DFT results

| Compound | Symmetry | Case | Theory | Remark | Result | experiment |
|---|---|---|---|---|---|---|
| transjordanite (dinickel phosphide) | - | - | optB88-vdW | - | spin moment of nickel 0.00 Bohr magnetons | - |
| SrFe2As2 (Sr-122) | I4/mmm | - | PBE0 | in its own antiferromagnetic order | net magnetic moment μ 0.00 μB per atom | - |
| tetradymite-type Sb2Te2Se | - | - | DFT (r2SCAN) | - | longitudinal velocity of sound 2.62 km s⁻¹; transverse sound velocity 1.55 km s⁻¹; Debye temperature TD 146 K | - |
| CuMnO2 | C2/m | - | rVV10 | in its own antiferromagnetic order | net magnetic moment μ 0.00 μB per atom | - |
| Pd (palladium) | - | - | r²SCAN+rVV10 | - | elastic modulus C33 250 GPa; elastic modulus C44 83.2 GPa; elastic modulus C66 83.2 GPa | C44 71.2 GPa (0 K, adiabatic) |
| Ti2GaN MAX phase | - | - | r²SCAN0 | - | isotropic shear modulus 134 GPa; E_iso 325 GPa; Poisson coefficient ν in the isotropic approximation 0.214; elastic modulus C11 372 GPa; elastic modulus C12 92.0 GPa; elastic modulus C13 110 GPa | - |
| InAs (indium arsenide) | - | - | LAK | - | E_f -0.45 eV per atom | formation enthalpy -58.6 kJ/mol (298 K) |
| Eu2ZnGe2OS6 | P-42_1m | - | revPBE | - | E_f -1.18 eV per atom | - |
| BaFeF4 | Cmc2_1 | - | revPBE | - | mean atomic volume 16.7 Å3/atom | volume 15.33 Å³/atom (diffraction) |
| cubic elpasolite Cs2KMnF6 | - | - | AM05 | - | mean atomic volume 18.9 Å3/atom | - |
| Na2WO4 (sodium tungstate) | Fd-3m | - | r²SCAN, corrected for spin-orbit coupling | - | computed minimum vertical gap between the valence and conduction bands 5.71 eV | - |
| Ni3TeO6 | R3 | - | hybrid DFT (HSE06) | - | lattice parameter a 5.104 Å; lattice constant c 13.799 Å | a = 5.109, c = 13.767 Å (292 K, diffraction) |
| Bi2Mo2O9 | P21/c | - | BLYP | - | lattice parameter a 12.242 Å; lattice constant b 11.177 Å; lattice constant c 17.422 Å; ∠(a, c) 134.53 degrees | - |
| B11 ZrAg | P4/nmm | - | PBE0 | - | lattice parameter a 3.490 Å; lattice constant c 6.600 Å | a = 3.468, c = 6.603 Å (diffraction) |
| rocksalt sodium bromide | - | - | optB86b-vdW | - | isotropic shear modulus 13.3 GPa; E_iso 33.2 GPa; Poisson coefficient ν in the isotropic approximation 0.250; elastic modulus C11 48.6 GPa; elastic modulus C12 8.8 GPa; elastic modulus C13 8.8 GPa | shear modulus 11.58 GPa (NaCl structure, polycrystal, 298 K, Voigt-Reuss-Hill average of single-crystal constants, from single-crystal elastic constants), Young's modulus 28 GPa (cubic, polycrystal, 293 K), Poisson's ratio 0.26 (cubic, 293 K, polycrystal average from single-crystal data), C11 38.7 GPa (rock-salt, single crystal, 293 K), C12 9.7 GPa (rock-salt, single crystal, 293 K) |
| cubic Laves phase HfCo2 | - | - | RPBE | - | E_f -0.34 eV per atom | formation enthalpy -118 kJ/mol, or -0.408 eV per atom (by direct synthesis calorimetry) |
| orthorhombic ruthenium sesquisilicide | - | - | LAK | - | E_f -0.55 eV per atom | - |
| orthorhombic I | Cmce | - | SCAN | - | mean atomic volume 43.0 Å3/atom | volume 41.15 Å³/atom (100 K, diffraction) |
| γ-copper(I) iodide | - | - | DFT (r2SCAN) | - | lattice parameter a 6.023 Å | a = 6.04 Å (zincblende (B3), 298 K) |
| η-carbide-type Ti4Ni2O | - | - | revTPSS | - | lattice parameter a 11.218 Å | a = 11.328 Å (diffraction) |
| monoclinic GeP | C2/m | - | rev-vdW-DF2 | - | lattice parameter a 15.070 Å; lattice constant b 3.678 Å; lattice constant c 9.193 Å; ∠(a, c) 99.91 degrees | a = 15.195, b = 3.634, c = 9.194 Å (single crystal, single-crystal X-ray diffraction, on the paper's own axes) |
| zircon-type terbium phosphate | - | - | MS2 | without LO-TO splitting | top zone-centre optical mode 1048 1/cm | highest zone-centre phonon 1049 cm⁻¹ (zircon, single crystal, 298 K, highest Raman-active mode, B1g internal; 11 of 12 expected Raman modes observed, polarized Raman) |
| Ag5IO6 (silver orthoperiodate) | R-3c | using the r²SCAN-relaxed structure | an optimally tuned hybrid with spin-orbit coupling | - | computed band gap Eg 2.04 eV | band gap 1.4 eV (optical) |
| Ag2MoI4O14 | C2/c | on the r2SCAN structure | hybrid DFT (HSE06) | - | computed minimum vertical gap between the valence and conduction bands 3.34 eV | - |